ZnTiSb2O6 (P1) | DFT-r2SCAN | C44: 37.9 GPa | C55: 36.9 GPa | C66: 19.1 GPa | C14: 11.9 GPa | C15: -21.4 GPa | C16: 19.7 GPa
Na2MnU2(C2O4)6·4H2O (P-1) | r2SCAN+U | site-projected magnetic moment of Mn: 4.29 μB | site-projected magnetic moment of U: 1.74 μB
Sr4Ta2O9 (P63/m) | GW (G₀W₀@r2SCAN) | calculated direct gap Eg^dir: 6.82 eV | quasiparticle weight at the valence band maximum: 0.77 | quasiparticle renormalization factor Z at the CBM: 0.83 | calculated SOC-corrected band gap: 6.70 eV | calculated minimum direct band gap with spin-orbit coupling: 6.79 eV; vs experiment: Sr4Ta2O9 (cubic): band gap 4.81 eV (powder)
Ag2C2O5 (P1) | DFT-r2SCAN | calculated direct gap Eg^dir: 2.27 eV
SnMnMg30O32 (P4/mmm) | r2SCAN+U shifted to the HSE06 gap | lowest photon energy with direct absorption coefficient α_dir ≥ 1 μm⁻¹: 3.00 eV | calculated optical absorption onset relative to Eg: 0.33 eV | lowest photon energy with direct absorption coefficient α_dir ≥ 10 μm⁻¹: 3.46 eV | linear absorption coefficient (direct transitions, 589 nm): 0.00 per μm | ideal PCE at 0.5 μm absorber thickness (direct transitions only): 4.3 %
AlZnCu2 (Pmm2) | DFT-r2SCAN | mean Bader effective charge QB of Cu: -0.68 e | mean Bader effective charge QB of Zn: 0.06 e | mean Bader effective charge QB of Al: 1.30 e
AlY2Ge3 (Pnma) | DFT-r2SCAN | mean Bader effective charge QB of Y: 1.62 e | mean Bader effective charge QB of Al: 1.51 e | mean Bader effective charge QB of Ge: -1.58 e
Cu2ScYAs4 (P4mm) | DFT-r2SCAN | mean Bader atomic volume of yttrium: 14.8 Å3 | mean Bader atomic volume of scandium: 11.2 Å3 | mean Bader atomic volume of copper: 12.8 Å3 | mean Bader atomic volume of arsenic: 22.7 Å3
Ga4ZnPt3Y2 (P-4m2) | DFT-r2SCAN | occupation n_4s per Ga atom: 1.2 | occupied Ga 4s band center relative to the Fermi level: -7.06 eV | occupation n_4p per Ga atom: 2.4 | occupied Ga 4p band center relative to the Fermi level: -3.38 eV
IrSrF6 (R-3) | r2SCAN + spin-orbit coupling | magnetocrystalline anisotropy coefficient: -7.77 MJ/m³ | magnetic anisotropy energy (MAE): -6.2 meV per magnetic atom | magnetization due to electron spin: 0.09 T
Al4Cu15Si (P4/mmm) | DFT-r2SCAN | width of the hyperbolic region: 0.00 eV | mean imaginary dielectric constant ε₂ due to interband transitions at wavelengths of 800 to 2500 nm: 13
MoBaO4 (C2/m) | DFT-r2SCAN | linear pressure coefficient of Eg: 16.7 meV/GPa | calculated volumetric deformation potential of the energy gap: -0.63 eV | calculated dE_g^dir/d ln V: -0.79 eV | bulk modulus: 37.5 GPa; vs experiment: MoBaO4 (scheelite, I41/a): bulk modulus 56 GPa (high-pressure synchrotron powder X-ray diffraction)
Al6AuCuY2 (P4mm) | DFT-r2SCAN | C11: 148 GPa | C12: 53.8 GPa | C13: 82.3 GPa | C33: 132 GPa | C44: 60.4 GPa | C66: 63.6 GPa
NpFeRb2O6 (Fm-3m) | r2SCAN+U | E_above_hull: 129 meV per atom | mass density: 6.71 g/cm^3
VZr5Sb2 (I4/mcm) | DFT-r2SCAN | maximum spin moment within an atomic sphere: 1.00 μB
Pd2BaGe2 (Cmcm) | DFT-r2SCAN | CIELAB lightness L*: 74 | CIELAB a* (+ red, − green): 3 | CIE b*: 7 | C*: 8
Ba3UZrS6 (R-3c) | r2SCAN+rVV10 | m* of holes parallel to the (001) plane: 13 m_e | c-axis hole effective mass: 0.37 m_e
Sc6Te3Se2S (C2/m) | DFT-r2SCAN | occupation n_4p per Se atom: 4.8 | occupied Se 4p band center relative to the Fermi level: -4.96 eV | occupation n_3p per S atom: 4.5 | occupied S 3p band center relative to the Fermi level: -5.90 eV
SrNi2Ir (R3m) | DFT-r2SCAN | average iridium spin moment with its induced spin polarisation included: 0.54 μB
Na4Pu3MoN8 (Cm) | DFT-r2SCAN | depth of the other spin channel's band edge below the valence band maximum: 0.71 eV | opposite-spin conduction band edge above the CBM: 0.90 eV
Ca3Ge5 (P-62m) | DFT-r2SCAN | interband contribution to ε2 at 0.5 eV: 8.0 | interband contribution to ε2 at 0.75 eV: 20 | interband contribution to ε2 at 1 eV: 15 | interband contribution to ε2 at 1.25 eV: 9.4 | interband contribution to ε2 at 1.5 eV: 11 | interband contribution to ε2 at 2 eV: 23
Ca2GaN (P21/m) | DFT-r2SCAN | mean Bader effective charge QB of Ca: 1.38 e | mean Bader effective charge QB of Ga: -0.74 e | mean Bader effective charge QB of N: -2.02 e
Li2(OH)I (Pnma) | DFT-r2SCAN | Vzz(I): 8.67 ×10²¹ V/m² | iodine electric field gradient (EFG) asymmetry parameter: 0.36 | magnitude of CQ(I): 144 MHz | maximum iodine nuclear quadrupole resonance (NQR) frequency: 42.2 MHz
SnPt8Ba3 (R3m) | DFT-r2SCAN | heat of formation: -0.69 eV atom⁻¹